Computed values

Ta2Nb5 (space group I4/mmm), (001) plane strained biaxially by -1% / PET-MAD-S 1.6 (machine-learned potential) / volume 18.1 Å³ per atom
HfSnSeTe3 (space group Pm) / rVV10 / volume 32.0 Å³ per atom
Fe5PtPdNi (space group Amm2), (001) plane strained biaxially by -0.5% / MACE-MPA-0 (machine-learned potential) / volume 12.9 Å³ per atom
Y3Sc2SiTe5 (space group C2/m), (010) plane strained biaxially by +1.6% / r²SCAN / volume 30.5 Å³ per atom
BaBiSe2F (space group P4/nmm) / SevenNet-l3i5 (machine-learned potential) / volume 28.0 Å³ per atom
CdO (space group Fm-3m) / SevenNet-l3i5 (machine-learned potential) / volume 13.7 Å³ per atom [observed: volume = 12.95 Å³/atom (diffraction)]
Ca2BiI (space group P4/mmm) / GGA-PBEsol / volume 32.9 Å³ per atom
Ga4As3N (space group Pm-3m) / PET-OMat-S (machine-learned potential) / volume 17.5 Å³ per atom
FrKNaAs (space group P-3m1) / HSE / volume 41.7 Å³ per atom
ZrPt6Ag (space group P4/mmm), +1.2% biaxial strain in the (001) plane / GGA-PBEsol / volume 15.8 Å³ per atom
ZrS2O8 (space group C2/m) / rev-vdW-DF2 / volume 13.1 Å³ per atom [observed: ZrS2O8 (Pnma): volume = 11.60 Å³/atom (diffraction)]
MnPtBi2O8 (space group Cmmm) / PET-OMat-S (machine-learned potential) / volume 13.1 Å³ per atom
HP3-SiS2 / r²SCAN+D3(BJ)-ATM / volume 21.7 Å³ per atom [observed: volume = 21.34 Å³/atom (diffraction)]
Cu2InAlS2Se2 (space group P1), at 3 gigapascals / PET-OMAD-S+D3(BJ) (machine-learned potential) / volume 19.6 Å³ per atom
IrSi (space group P21/c), (001) plane strained biaxially by -2.4% / GGA-PBEsol / volume 13.4 Å³ per atom [observed: unstrained IrSi (Pnma): volume = 13.99 Å³/atom (diffraction)]
Nb6Cr (space group C2/m) / PET-OMat-S (machine-learned potential) / volume 17.4 Å³ per atom